Computed values

Re3SnC (space group Pm-3m) was studied in optB86b-vdW, where its atomic volume equals 14 Å^3/atom.

Within PBE, Sr2HfNbO6 (space group P4/mmm) is found to have an atomic volume of 14 Å^3/atom.

Within LDA, B4N3As (space group P-6m2) is found to have an atomic volume of 11 Å^3/atom.

In$_{2}$GaAlSb$_{4}$ (space group Pm) was studied in PBE, where its atomic volume equals 33 Å^3/atom.

Within PBEsol, ScInAl$_{2}$N$_{4}$ (space group P3m1) (-1% biaxial strain in the (10-10) plane) is found to have an atomic volume of 12 Å^3/atom.

Within PET-OMat-S (machine-learned potential), BaZrO3 (space group P63/mmc) is found to have an atomic volume of 16 Å^3/atom. When BaZrO3 (Pm-3m) is measured, the volume is 14.73 Å³/atom (diffraction).

Within r2SCAN, YbSi (space group Cmcm) is found to have an atomic volume of 23 Å^3/atom.

LuDyNi$_{12}$P$_{7}$ (space group P$\bar{6}$) was studied in PBE, where its atomic volume equals 12 Å^3/atom.